DFT results

| Formula | Symmetry | System | Theory | Remark | Calculated bandgap [eV] | measured |
|---|---|---|---|---|---|---|
| BaCa3Te4 | Cmmm | - | DD-RSH-CAM | - | 2.54 | - |
| V3ReS6Se2 | Imm2 | on the lattice of Ta3ReS6Se2 | HSE06+D3(BJ) | - | 0.00 | - |
| Mg3SnGe5P6 | Cm, monoclinic | - | GGA-PBEsol | - | 0.00 | - |
| PdPb | Cmcm, orthorhombic | - | GGA-PBEsol | - | 0.00 | - |
| Ca4BiTe2Br | Cmme | - | r²SCANh | - | 1.15 | - |
| ordered Sn1.25Si0.75Pb | P3m1, trigonal | constrained to the Sn5Ge4Si3 lattice | GGA-PBEsol | - | 0.00 | - |
| MoVTe4 | P-3m1, trigonal | - | rev-vdW-DF2 | - | 0.00 | - |
| In3BAl2Sb6 | Pmm2 | - | HSE | - | 0.46 | - |
| Ta3TiO8 | I-42m, tetragonal | - | HISS | doubtful | 1.82 | - |
| C7H5NO5 | P-1 | - | rVV10 | doubtful: the cell isn't fully relaxed | 2.30 | - |
| CuHgAlTe3 | Cm, monoclinic | - | GGA-PBEsol | - | 0.19 | - |
| Ge2Bi2S5 | - | two-dimensional crystal | HSE12s | - | 1.10 | - |
| YAgSe2 | C2/m, monoclinic | - | GLLB-SC | - | 3.16 | - |
| Sc4SeS2 | R-3m, rhombohedral | - | HISS | - | 0.00 | - |
| C14H14Cl2N2O4Pt | C2/c, monoclinic | under 3 GPa pressure | r²SCAN+D3(BJ) | - | 2.35 | - |
| Pb3SrTa2Se9 | P-3m1, trigonal | - | HSE | - | 0.79 | - |
| Hf2SnGeO8 | Immm, orthorhombic | - | r²SCAN0 | - | 4.91 | - |
| RaMgBiH | P3m1 | - | HSE | - | 1.99 | - |
| MgZn5S6 | C222, orthorhombic | [001] axis strained uniaxially by -2% | GW (G0W0@PBEsol) | - | 3.42 | - |
| C8H4N2 | P21/c | - | LDA | - | 3.32 | - |
| Mn3WO6 | R-3, rhombohedral | - | HSE | not the ground state | 2.48 | - |
| PbSrAsSbO6 | F-43m, cubic | - | HLE17 | - | 1.00 | - |
| SnCd4S3Se2 | R3m, rhombohedral | - | TASK | - | 1.68 | - |
| C5H5FBrN | P21/m, monoclinic | under 6 GPa pressure | DD-r²SCANH | - | 4.35 | - |
| ZnBi2 | P-3m1, trigonal | shear strain of +1.8% between the [1-100] and [0001] directions | optB88-vdW | - | 0.00 | - |
| YTaO4 | P-4m2, tetragonal | under 2.5 GPa pressure | HSE06@PBE | - | 4.39 | YTaO4 (P2/c): optical gap 5.1 eV (at an unstated temperature, from absorption and luminescence, on a powder) |
| ReB3 | R-3m, rhombohedral | - | SCAN+rVV10 | - | 0.00 | - |
| In7Te | Fm-3m, cubic | [111] axis strained uniaxially by +1.6% | r²SCAN+SOC | - | 0.00 | - |
| TiCo2Al | P4/mmm | on the lattice of TiRu2Al | GGA-PBEsol | - | 0.00 | - |
| ScNi2 | Fd-3m | -2% uniaxial strain along [001] | PBEsol+DMFT | - | 0.00 | - |
| V2MoNi | P4/mmm, tetragonal | - | v2-sregTM | - | 0.00 | - |
| CdZn4Se3Te2 | Cm, monoclinic | biaxial ε∥ = +0.8%, (001) plane | LDA | - | 0.50 | - |